| crystal | symmetry | system | functional | remark | result | measured |
|---|---|---|---|---|---|---|
| 3C-SiC | - | +1.5% biaxial strain in the (001) plane | GFN1-xTB (tight binding) | without LO-TO splitting | highest zone-center phonon frequency 669 cm⁻¹ | unstrained SiC (3C (zinc blende), F-43m): highest zone-centre phonon 797.5 cm⁻¹ (292 K, FTIR reflectance) |
| Rb3TaO8 | I-42m | - | MACE-MPA-0 (machine-learned potential) | - | volume 17.8 Å³ per atom | volume 16.76 Å³/atom (diffraction) |
| Ga4 N1 P3 | Cm | +2.4% biaxial strain in the (010) plane, other dimensions held | PBE | - | energy relative to the unstrained cell 13.26 meV/atom; mean in-plane stress, positive in tension 4.605 GPa | - |
| CuO2 | Cmcm | - | PBE+D3(BJ) | - | density of states within about 0.2 eV of the Fermi level 0.968 states/eV per atom | - |
| Hg3 Se1 Te2 | P3m1 | - | PBEsol | - | density 7.928 g/cm³; mean distance to the nearest neighbour 2.740 Å; lattice constant a 4.523 Å; lattice constant c 11.06 Å; mean distance from the Hg site to its 4 nearest neighbours 2.770 Å | - |
| Cd7S2Se5 | R-3m | - | MACE-MPA-0 (machine-learned potential) | - | shear modulus (Hill average) 27.20 GPa; Young's modulus (Hill average) 71.03 GPa; elastic constant C11 95.41 GPa; elastic constant C12 42.33 GPa; elastic constant C13 44.12 GPa; elastic constant C33 95.58 GPa | - |
| ordered Ca₀.₅Sr₀.₅O₂ | I422 | - | PBEsol+D3 | - | volume 12.3 Å³ per atom | - |
| Pt2Si | I4/mmm | - | r2SCAN | - | density of states within about 0.2 eV of the Fermi level 0.236 states/eV per atom; mean Fermi velocity 11.10 10⁵ m/s | - |
| CoSi | Pmmn | - | r2SCAN | - | calculated band gap 0.00 eV | - |
| HfSeTe | P-6m2 | - | PBE | - | density of states within about 0.2 eV of the Fermi level 0.320 states/eV per atom | - |
| MnPTe3 | - | sheet, +3% biaxial strain in its plane | LDA | - | net magnetic moment 0.32 μB per atom | - |
| ordered In₀.₂₅Ga₀.₃₇₅Al₀.₃₇₅N | Pm | -1% biaxial strain in the (100) plane | LDA | - | mean electron effective mass 0.20 electron masses | - |
| As1 Ba1 Bi1 Mn1 | I4/mmm | - | PBEsol | - | net magnetic moment 0.00 μB per atom | - |
| ordered Rb₀.₅Na₀.₅O₄Cl | R3m | - | MACE-MPA-0+D3(BJ) (machine-learned potential) | - | lowest optical phonon at the zone centre (negative if imaginary) -129.3 cm⁻¹ | - |
| B2 TiRu | Pm3̄m | -0.8% biaxial strain in the (001) plane | r2SCAN | - | volume 14.3 Å³ per atom | unstrained TiRu (Pm-3m): volume 14.47 Å³/atom (diffraction) |
| ordered Hg₀.₂₅Zn₀.₇₅Se₀.₅Te₀.₅ | P3m1 | - | Stillinger-Weber (force field) | - | volume 26.5 Å³ per atom | - |
| Ge1 Ir3 La1 Si1 | P6/mmm | -1.5% biaxial strain in the (0001) plane | PBE | doubtful | density of states within about 0.4 eV of the Fermi level 0.297 states/eV per atom | - |
| In2 S1 Se2 | P3̄m1 | +2% biaxial strain in the (0001) plane, other dimensions held | PBE+D3(BJ) | - | energy relative to the unstrained cell 7.462 meV/atom; mean in-plane stress, positive in tension 2.365 GPa | - |
| C2 Fe1 Ni1 O6 | R3̄ | - | PET-OMat-S (machine-learned potential) | not the ground state | shear modulus (Hill average) 55.34 GPa; Young's modulus (Hill average) 142.9 GPa; elastic constant C11 237.6 GPa; elastic constant C12 86.51 GPa; elastic constant C13 68.45 GPa; elastic constant C33 142.7 GPa | - |
| thenardite (Na₂SO₄) | - | +3% biaxial strain in the (001) plane | PBEsol | doubtful | hole mass (harmonic mean over directions) 5.887 m_e | - |
| Ca2TiMoO6 | P4/mmm | - | PBE | - | volume 12.0 Å³ per atom | - |
| Sb1 Sc1 Se3 | - | isolated sheet | PET-MAD-S 1.6 (machine-learned potential) | - | formation energy -1.06 eV per atom | - |
| InGa2AlO6 | R3 | -1.5% uniaxial strain along [0001] | MACE-MPA-0 (machine-learned potential) | - | volume 10.3 Å³ per atom | - |
| cubic SrTiO₃ | - | - | PBEsol | - | volume 11.8 Å³ per atom | volume 11.85 Å³/atom (diffraction) |